Computed values

A film with its surfaces parallel to the (11-20) planes of NaAcTe2 (sodium actinium telluride) (~9 Å thick ({110} of the parent cubic lattice), outermost Ac replaced by Bi) was studied in HSE06, where its E_vac − E_CBM equals 3.72 eV. Within HSE03, the (101) surface of VCo3Ga2 (P4/mmm) (10.4 Å film) (remark: doubtful: it includes the strain energy of another functional's geometry) is found to have a surface energy γ of 2.24 J m⁻². A cadmium atom occupying a thallium lattice site (CdTl) in a sheet of CaTlI3 (calcium thallium iodide) (1 out of 6) was studied in PBEsol (remark: doubtful), where its E_vac − E_CBM equals 4.02 eV. Within r2SCAN, a film with its surfaces parallel to the (010) planes of Mg2BN2Br (roughly 10 Å in thickness, outermost B sites occupied by Al) is found to have an E_vac − E_CBM of 2.87 eV. Within sX-LDA, the (100) surface plane of orthorhombic Ba3GeO (Pnma) (11.3 Å thick layer) (remark: doubtful: the gap is so narrow that the bands may be crossed or inverted) is found to have a calculated band-gap energy of 0.06 eV. Experimentally, bulk Ba3GeO (orthorhombic inverse perovskite, Pnma) has a band gap of 0.58 eV (ceramic, 300 K, diffuse reflectance). Neutral antisite magnesium on the lead sublattice (MgPb) (next to 3 S and 3 Se) in monoclinic Mg2Pb3S4Se (C2/m) (supercell of 30 atoms) was studied in r2SCAN, where its mean outward relaxation of the nearest neighbours around the defect equals -0.222 Å and its maximum host-atom displacement equals 0.240 Å. A platinum atom occupying a palladium lattice site (PtPd) (8-fold site) in tetragonal intermetallic MgY2Pd3Al4 (P-4m2) (1 out of 12) was studied in MS-PBEl (remark: doubtful: it includes the strain energy of another functional's geometry), where its substitution energy E_sub equals -0.57 eV. Within HSE06, an iridium atom occupying a calcium lattice site (IrCa) in ilmenite-type calcium metastannate (1 out of 8) is found to have a calculated largest E_g near the Fermi energy of 2.780 eV and a calculated energy separation between the highest filled and lowest empty states of 0.000 eV. Experimentally, undoped CaSnO3 (R-3) has a band gap of 4.4 eV (powder, optical absorption). A silver atom occupying a nickel lattice site (AgNi) in rhombohedral Ca2Ni6GeC (R-3m) (1 out of 24) was studied in LDA, where its near-Fermi-level density of states (DOS, window half-width ≈ 0.4 eV) equals 0.533 states/eV per atom. In3Al2AsSb4 (I-4m2) was studied in HSE06, where its calculated minimum direct energy gap equals 0.711 eV. Within PBEsol, Sc substituting for Zr in Zr3Au2Al (Fd-3m) (1 in 12) is found to have a substitution energy E_sub of -0.36 eV. The (100) surface plane of monoclinic Sc5SnTe5 (scandium tin telluride) (C2/m) (6.1 Å thick layer) was studied in HSE06, where its near-Fermi-level density of states (DOS, window half-width ≈ 0.2 eV) equals 0.286 states/eV per atom. Ni2Co5Ru3 (Amm2) was studied in r2SCAN (remark: doubtful: it includes the strain energy of another functional's geometry), where its energy of mixing ΔE_mix (reference states: NiRu4 and NiCo4, both in space group I4/mmm) equals 110.4 meV/atom. An antimony atom occupying a phosphorus lattice site (SbP) in trigonal Ti4CP2N (P-3m1) (1 out of 8) was studied in HSE12s, where its near-Fermi-level density of states (DOS, window half-width ≈ 0.4 eV) equals 0.326 states/eV per atom. Within HSE06, the (11-20) surface plane of rhombohedral Y2SnC (yttrium tin carbide) (R-3m) (5.4 Å thick layer) (remark: doubtful: it includes the strain energy of another functional's geometry) is found to have a surface energy γ of 1.38 J m⁻². Within PET-OMat-S (machine-learned potential), triclinic In2AlGaSe6 (indium aluminum gallium selenide) (P1) is found to have a V/N of 28.6 Å³/atom.